With SevenNet-0 (machine-learned potential), we obtain for Sn2HfTiO6 (I4mm) a volume of 14 Å³/atom.
With PBE, we obtain for PCoO3 (P4mm) (at 5 GPa) a volume of 10 Å³/atom.
With PBEsol, we obtain for InBSb2 (P3m1, trigonal) (under 1.5 GPa) a volume of 25 Å³/atom.
With PBEsol, we obtain for ScPb2NbO6 (Amm2, orthorhombic) (+2% biaxial strain parallel to (001)) a volume of 14 Å³/atom.
With PBEsol, we obtain for Pt2In3Ga (P-4m2, tetragonal) (under 4.5 GPa) a volume of 20 Å³/atom.
Calculations on AuCuSn8 (C222) with optB88-vdW yield a volume of 27 Å³/atom.
In the lab, unstrained InP (F-43m) shows a volume of 25.03 Å³/atom (diffraction). With GFN1-xTB (tight binding), we obtain for InP (uniaxial strain ε = -0.75% along [110]) a volume of 27 Å³/atom.
With PET-OMat-S (machine-learned potential), we obtain for CsKCr4As4 (C2/m) a volume of 21 Å³/atom.
When Cu (Fm-3m) is measured, the volume is 11.81 Å³/atom (diffraction). With PBE, we obtain for hcp Cu a volume of 12 Å³/atom.
In the lab, unstrained SiC (24-layer polytype, R3m) shows a volume of 10.37 Å³/atom (diffraction). Calculations on 24R-SiC (uniaxial strain ε = +0.75% along [0001]) with LDA yield a volume of 10 Å³/atom.
With PBEsol, we obtain for InScGaAlSe6 (R3, rhombohedral) a volume of 23 Å³/atom.
With r2SCAN, we obtain for K5AgTe3 (P-62m, hexagonal) a volume of 44 Å³/atom.
In experiments on Ag (Fm-3m), the volume is 17.06 Å³/atom (diffraction). Calculations on Ag (I4/mmm, tetragonal) with PBE yield a volume of 18 Å³/atom.
With PET-OMat-S (machine-learned potential), we obtain for CeYCo6B4 (P6/mmm) (+1.5% biaxial strain in the (0001) plane) a volume of 11 Å³/atom.
Calculations on Ni3As (P63/mmc, hexagonal) with PBEsol yield a volume of 11 Å³/atom.
With rev-vdW-DF2, we obtain for Sn3GeO4 (Cm, monoclinic) (uniaxial strain ε = +2% along [001]) a volume of 17 Å³/atom.
In experiments on K2AgF4 (Cmce), the volume is 17.95 Å³/atom (200 K, diffraction). With PET-MAD-S 1.6 (machine-learned potential), we obtain for K2AgF4 (C2/m, monoclinic) a volume of 17 Å³/atom.
As measured, GeS (Pnma) has a volume of 20.48 Å³/atom (diffraction). Calculations on cubic GeS (Fm-3m, cubic) with PBEsol yield a volume of 19 Å³/atom.
Calculations on Sr4MoFe3O12 (P4/mmm) with PBEsol yield a volume of 11 Å³/atom.
Calculations on Au2AlSn (P-6m2, hexagonal) (uniaxial strain ε = -2.25% along [0001]) with PBEsol yield a volume of 20 Å³/atom.
As measured, unstrained ZnO (P63mc) has a volume of 11.90 Å³/atom (293 K, diffraction). Calculations on ZnO (+3% biaxial strain parallel to (0001)) with BLYP yield a volume of 13 Å³/atom.
In experiments on unstrained Te (P3121), the volume is 34.00 Å³/atom (diffraction). With PBE+D4, we obtain for trigonal Te (-2.4% biaxial strain parallel to (0001)) a volume of 31 Å³/atom.
Calculations on RuCo2NiSi8 (Cmmm) with GFN1-xTB (tight binding) (remark: doubtful: it relaxed to a cell whose proportions differ from the given one's by over 8%) yield a volume of 15 Å³/atom.
Calculations on Al2PSb (R3m, rhombohedral) (-0.5% biaxial strain parallel to (10-10)) with PET-OMAD-S (machine-learned potential) yield a volume of 24 Å³/atom.
Calculations on Ho3GdIr14C6 (P6/mmm, hexagonal) with PBE+U yield a volume of 14 Å³/atom.
Calculations on CuAu-I-type Ga2SbAs with LDA yield a volume of 25 Å³/atom.
With LDA, we obtain for Ni4GeSi3 (Pm, monoclinic) a volume of 12 Å³/atom.
Calculations on SnWO5 (I4mm, tetragonal) with LDA yield a volume of 18 Å³/atom.
As measured, Ti3C2Si (P63/mmc) has a volume of 11.96 Å³/atom (diffraction). With r2SCAN, we obtain for Ti3C2Si MAX phase a volume of 12 Å³/atom.
Measurements on MnTe (P63/mmc) find a volume of 24.89 Å³/atom (diffraction). With PBEsol, we obtain for MnTe (R-3m, rhombohedral) a volume of 23 Å³/atom.
Measurements on Na2Au (I4/mcm) find a volume of 25.31 Å³/atom (diffraction). Calculations on Na2Au (I4/mcm) with r2SCAN yield a volume of 25 Å³/atom.
With SevenNet-l3i5 (machine-learned potential), we obtain for Ga2InP2As (P3m1, trigonal) (under 6 GPa) a volume of 22 Å³/atom.